Calculated properties

[r²SCAN] CrCoSi (chromium cobalt silicide) (Pnma): maximum local magnetic moment = 2.72 Bohr magnetons, μ_0M_s = 0.00 T, energy of the lowest non-ferromagnetic order relative to the ferromagnetic state = -255 meV per magnetic atom
[r²SCAN+rVV10] TaOsB (Pmma): K0 = 335 GPa
[r²SCAN] YTh4 intermetallic (Immm): magnetic moment = 0.00 μB/atom
[r²SCAN] VMoSi4 (vanadium molybdenum silicide) (P2): mass density = 5.55 g cm⁻³, decomposition energy (negative if stable) = 15 meV/atom, cohesive energy per atom = 5.28 eV/atom, D(EF) = 0.35 per eV per atom
[GGA-PBEsol] Hf2Ge (hafnium germanide) (I4/mcm): mass density = 12.66 g cm⁻³, decomposition energy (negative if stable) = -46 meV/atom, D(EF) = 0.42 per eV per atom
[r²SCAN] WNi4 intermetallic (I4/m): V/N = 11.3 Å^3/atom; vs expt.: volume 11.67 Å³/atom (diffraction)
[r²SCAN+rVV10] AlZr3N4 (Pm-3m): mass density = 6.45 g cm⁻³, decomposition energy (negative if stable) = 310 meV/atom, cohesive energy per atom = 6.74 eV/atom, D(EF) = 0.29 per eV per atom
[HSE] MgBeO2 (magnesium beryllium oxide) (I-42d): computed direct band gap = 6.51 eV
[HSE] AsSe2 (C2): computed direct band gap = 1.87 eV
[r²SCAN] NbSn intermetallic (Pnma), (101) surface plane (remark: on (101), next to Nb): r2SCAN H2O* dissociation barrier = 0.60 eV, TS energy for H2O bond scission calculated with the r2SCAN meta-GGA = -0.242 eV
[RPBE] HfPt6Pb intermetallic (P4/mmm), (001) surface plane: RPBE adsorption energy of H = -0.41 eV, RPBE adsorption energy of S = -1.88 eV, hydrogen adsorption energy minus sulfur adsorption energy calculated with the RPBE functional = 1.47 eV
[r²SCAN] potassium ruthenate (Pnma): mass density = 3.22 g cm⁻³, decomposition energy (negative if stable) = 33 meV/atom, cohesive energy per atom = 4.24 eV/atom
[r²SCAN] LiTa3O8 (lithium tantalum oxide) (C2/c): separation between the STH level and the top of the valence band = 2.18 eV, self-trapped hole (STH) binding energy = 0.77 eV
[r²SCAN] TiHCl (R-3m): modulus of rigidity (G) = 15 GPa, elastic modulus = 38 GPa
[r²SCAN] SrPrCuSe3 (strontium praseodymium copper selenide) (Pnma): V/N = 26.1 Å^3/atom
[r²SCAN] Tm4Ir7Ge6 (thulium iridium germanide) (Im-3m), (211) surface plane: workfunction = 4.03 eV